xenotime YbPO4: calculated and measured properties

Volume: calculated: PBEsol 11.64 Å³/atom; optB88-vdW 11.92 Å³/atom; vdW-DF2 12.62 Å³/atom; r²SCANh 11.53 Å³/atom; SCAN 11.45 Å³/atom; MS2 11.59 Å³/atom; rVV10 12.09 Å³/atom; revTPSS 11.78 Å³/atom; r2SCAN 11.59 Å³/atom; PBE 12.12 Å³/atom; PBE0 11.65 Å³/atom; optB86b-vdW 11.81 Å³/atom; BEEF-vdW 12.35 Å³/atom; HSE06+D3 11.41 Å³/atom | lab: 11.52 Å³/atom (diffraction)
Formation energy: calculated: BEEF-vdW -2.695 eV/atom; PBE+D3 -2.781 eV/atom; r²SCAN+D3 -3.127 eV/atom; HSEsol -3.131 eV/atom; revTPSS -2.811 eV/atom; PBEsol -2.815 eV/atom; r2SCAN -3.079 eV/atom; vdW-DF3-opt2 -2.893 eV/atom; PBE -2.698 eV/atom; PBE0 -3.017 eV/atom; HSE06 -3.015 eV/atom; RPBE -2.511 eV/atom; LDA -3.1 eV/atom; LAK -3.125 eV/atom | lab: -1937 kJ/mol, or -3.346 eV/atom (formation enthalpy, powder, 298 K, oxide-melt drop solution calorimetry)
Lattice constant a: calculated: optB86b-vdW 6.858 Å; B3LYP 6.886 Å; revPBE+D3 6.866 Å; HSE06+D3 6.79 Å; r²SCAN+rVV10 6.797 Å; LDA 6.744 Å; r2SCAN 6.823 Å; PBE+D3 6.866 Å; HSEsol 6.79 Å; vdW-DF-cx 6.841 Å; HSE06 6.855 Å; PBE0 6.844 Å; PBEsol 6.834 Å; PBE 6.935 Å | lab: 6.816 Å (tetragonal); 6.808 Å (xenotime, single crystal, single-crystal X-ray diffraction); 6.809 Å (diffraction)
Highest zone-center phonon (calculated without LO-TO splitting): calculated: PBEsol 1030 cm⁻¹; PBE+D3 1019 cm⁻¹; r²SCAN+rVV10 1068 cm⁻¹; r²SCAN+D4 1069 cm⁻¹; RPBE 979 cm⁻¹; revPBE 985 cm⁻¹; PET-OMat, harmonic, on a structure that the potential relaxed and DFT didn't 1023 cm⁻¹; LDA 1059 cm⁻¹; PBE 1002 cm⁻¹; revPBE+D3 1019 cm⁻¹ | lab: 1065 cm⁻¹ (295 K, micro-Raman)
Lattice constant c: calculated: optB86b-vdW 6.028 Å; RPBE 6.091 Å; r²SCAN+D3 5.957 Å; B3LYP 6.021 Å; PBE 6.048 Å; PBEsol 5.984 Å; HSE06 5.962 Å; LDA 5.931 Å; SCAN 5.952 Å; PBE0 5.967 Å; revTPSS 5.992 Å; LAK 6.009 Å; r2SCAN 5.974 Å; HSEsol 5.925 Å | lab: 5.966 Å (tetragonal); 5.964 Å (xenotime, single crystal, single-crystal X-ray diffraction); 5.98 Å (zircon)
Lattice thermal conductivity at 300 K: calculated: r2SCAN 13 W/(m K) | lab: 11.71 W/(m K) (thermal conductivity, polycrystal, 98% dense, 293 K, from thermal diffusivity and specific heat)